At the Boltzmann equation in r²SCAN+U level, MoBO3 (C2/c) (remark: without scattering by spins) shows a ratio of κ_ph along the most conductive direction to that along the least conductive (300 K, Boltzmann equation, r²SCAN+U) of 1.27, a lowest directional κ_L at 300 K (r²SCAN+U) of 31.5 W/mK and a κ_l,avg (300 K, phonon BTE, r2SCAN+U) of 34.48 W/mK. According to DFT-r2SCAN, tetragonal Mg2RhPdIn2(100) surface (P-4m2, tetragonal) has a surface formation energy of 1.0 J/m2. According to DFT-r2SCAN, rhombohedral Tl2Si2O5 (R32, rhombohedral) has a magnetic moment per atom of 0.0 μ_B/atom. At the DFT-r2SCAN level, triclinic Cs3Al3OSe4S(010) surface (P-1, triclinic) shows a surface formation energy of 0.1 J/m2. According to DFT-r2SCAN, orthorhombic LaGaN2 (Pmmn, orthorhombic) has an enthalpy of formation of -1.0 eV/atom. At the DFT-HSE06 level, SiS2 (P42/mcm) shows a volume of 35 Å³ per atom. When SiS2 (I-42d) is measured, the volume is 21.34 Å³/atom (diffraction). At the DFT-r2SCAN level, AlBO3 (C2/c) shows an enthalpy of formation of -2.9 eV/atom. According to DFT-r2SCAN, trigonal In2SnSe3 (P3m1, trigonal) has a volume of 27 Å³ per atom. According to r²SCAN+U, NpWO6 (P4/nmm) has an enthalpy of formation of -2.6 eV/atom. According to DFT-r2SCAN, monoclinic FeCoSi2(100) surface (P21, monoclinic) has a workfunction of 4.6 eV. According to G0W0 from r²SCAN, cubic LiAuGa2 (Fm-3m, cubic) has an excited-electron lifetime at 2 eV from one-shot GW of 10.1 fs, a G0W0 electron inelastic mean free path at 2 eV of 10.9 nm, a G0W0 electron inelastic mean free path at 5 eV of 3.2 nm, a quasihole lifetime at 2 eV from one-shot GW of 12.1 fs and a G0W0 hole inelastic mean free path at 2 eV of 13.1 nm. At the DD-RSH-CAM with spin-orbit coupling level, InSiSe3 (R-3) shows a calculated band-gap energy of 1.8 eV.